Simulation summary

Crystal & Symmetry & Method & Result & experiment \\
\hline
perovskite CuSeO3 & Pnma & r2SCAN meta-GGA & magnetisation 0.20 T & saturation moment per atom 0.16 μB (powder, SQUID magnetometry in 1 T) \\
Li3 O10 P2 V2 & P-1, triclinic & r2SCAN+U & magnetisation 0.21 T & - \\
KPb2PuBr8 & P2/m & r2SCAN+rVV10 & magnetisation 0.13 T & - \\
Mn3 Ni1 Zr2 & R-3m, rhombohedral & r2SCAN meta-GGA & magnetisation 0.90 T; spin polarisation at Fermi level -14 % & - \\
ordered Rb$_{0.5}$K$_{1.5}$O$_{3}$ & R-3c, rhombohedral & r2SCAN meta-GGA & magnetisation 0.12 T; spin polarisation at Fermi level -100 % & - \\
Ni3Mn2Nb(PO4)6 & P1 & r2SCAN+U & magnetisation 0.35 T & - \\
Ti5Sn4 & P63/mcm & r2SCAN meta-GGA & magnetisation 0.058 T; spin polarisation at Fermi level -15 % & - \\
Mn3 O10 Se3 & C2/m, monoclinic & r2SCAN+U & magnetisation 0.16 T; spin polarisation at Fermi level -31 % & - \\